Computed values

ZnSiCS (P3m1) by RPBE -> formation energy -0.08 eV/atom
Ba₂TiTaO₆ (P4/mmm) by r2SCAN (remark: doubtful: it includes the strain energy of another functional's geometry) -> formation energy -3.31 eV/atom
ordered Sc₀.₂₅Al₀.₇₅N (P-43m) by MACE-MPA-0 (machine-learned potential) -> formation energy -1.42 eV/atom
HfZrSn2O8 (Pmmm) by MACE-MPA-0 (machine-learned potential) -> formation energy -2.69 eV/atom
Tl₂CsScF₆ (I4/m) by MS2 (remark: doubtful: it includes the strain energy of another functional's geometry) -> formation energy -2.72 eV/atom
HfSn2S3Se3 (P3m1) by r2SCAN+D3(BJ)-ATM -> formation energy -0.91 eV/atom
Li₃In₂ (P-3m1) by vdW-DF-cx -> formation energy -0.16 eV/atom; vs expt.: Li3In2 (R-3m): formation enthalpy -130.5 kJ/mol (298 K, solution calorimetry in liquid tin)
Ta2RuCN2 (Cm) by PBE -> formation energy -0.39 eV/atom
V₄GaS₈ (F-43m) by PBE -> formation energy -0.92 eV/atom
ordered Si₀.₅Ge₀.₅ (Pmma) by PET-MAD-S 1.6 (machine-learned potential) -> formation energy 0.00 eV/atom
ordered GaTe₀.₅Se₀.₂₅S₀.₂₅, free-standing 2D crystal by PBEsol -> formation energy -0.40 eV/atom
ordered AgIn₀.₅Al₀.₅O₂ (P-6m2) by MACE-MPA-0+D3(BJ) (machine-learned potential) -> formation energy -1.59 eV/atom